Computed values

r2SCAN gives CeTi2Te6 in No. 148 a calculated E_gap of 0.41 eV.
r2SCAN+U gives KFeSb2O5 in No. 5 a calculated E_gap of 3.17 eV.
a learned potential, on a structure that the potential relaxed and DFT didn't predicts that Mg2P in No. 63 has a volume after relaxation with a machine-learning interatomic potential instead of DFT of 21.19 Å3/atom, a formation energy from a machine-learning potential on its own relaxed structure without DFT relaxation of -0.552 eV per atom and a ΔE_MLIP vs. competing phases (MLIP-relaxed, not DFT-relaxed) of 129 meV atom⁻¹.
PBE predicts that TlAg3Te2 in Ama2 has a ρ of 7.78 g/cm3, an E_coh of 2.51 eV per atom and a D(E_F) of 0.01 per eV per atom.
r2SCAN gives VCo4Be5 in P4/mmm a magnetic moment of 0.14 μB per atom.
In experiments on C5H5NBrCl (P21/m), the volume is 12.97 Å³/atom (295 K, diffraction). r2SCAN+rVV10 predicts that C5H5NBrCl in No. 11 has a volume of 12.1 Å3/atom.
r2SCAN predicts that Nb2Rh6B in No. 123 has a ρ of 10.81 g/cm3, an E_coh of 6.25 eV per atom and a D(E_F) of 0.554 per eV per atom.
r2SCAN predicts that ThIrGe in No. 62 has a magnetic moment of 0.00 μB per atom.
HSEsol gives Rb2NaBiCl6 in No. 225 a magnetic moment of 0.00 μB per atom.
PBE0 gives CsSnF5 in P4/mmm a calculated E_gap of 7.91 eV.
HSE06 predicts that Ca4MnO5 in No. 71 has a HSE06 band gap reduction on ferromagnetic spin alignment of 0.90 eV and an E_g (HSE06, FM) of 3.49 eV.
HSE06 gives KCN in No. 166 a magnetic moment of 0.00 μB per atom.
HSE06, on r2SCAN+rVV10's cells gives CsInCl3 in No. 225 a pressure derivative of the HSE06 energy gap of -294.4 meV per GPa.
In the lab, Sb2O3 (orthorhombic, Pccn) shows a density of 5.7 g/cm³ (approximate). In the lab, Sb2O3 (phase not stated) shows a cohesive energy of 4.0547 eV per atom (0 K). r2SCAN gives Sb2O3 in No. 12 a ρ of 5.24 g/cm3, a formation energy with respect to competing phases of 29 meV atom⁻¹ and an E_coh of 4.10 eV per atom.
r2SCAN gives RbCr2H6F in No. 36 a volume of 14.1 Å3/atom.
r2SCAN+rVV10 gives CrTcI7 in No. 84 a volume of 39.6 Å3/atom.
r2SCAN+rVV10 predicts that Cu2PdCl4 in No. 124 has a volume of 20.6 Å3/atom.
r2SCAN predicts that ThFe8Be4 in No. 139 has a ρ of 7.70 g/cm3, a formation energy with respect to competing phases of 67 meV atom⁻¹, an E_coh of 4.54 eV per atom and a D(E_F) of 0.43 per eV per atom.
In experiments on La2O3 (Ia-3), the volume is 18.62 Å³/atom (diffraction). PBE gives A-type La2O3 (ISPIN = 1) a volume of 16.6 Å3/atom.
r2SCAN predicts that PmMg9Cd6Bi11 in No. 1 has a ρ of 6.47 g/cm3 and a formation energy with respect to competing phases of 49 meV atom⁻¹.
PBE predicts that Lu2Hf2BS3 in No. 194 has a modulus of elasticity in shear of 77 GPa and a modulus of elasticity of 190 GPa.
r2SCAN+rVV10 predicts that Na2Mn3S4 in No. 72 has a ρ of 3.00 g/cm3 and an E_coh of 3.92 eV per atom.
r2SCAN+rVV10 predicts that KVF6 in No. 148 has a formation energy from the elements of -3.12 eV per atom.
r2SCAN+U gives Al3CrO6 in No. 155 a bulk elastic modulus of 250 GPa.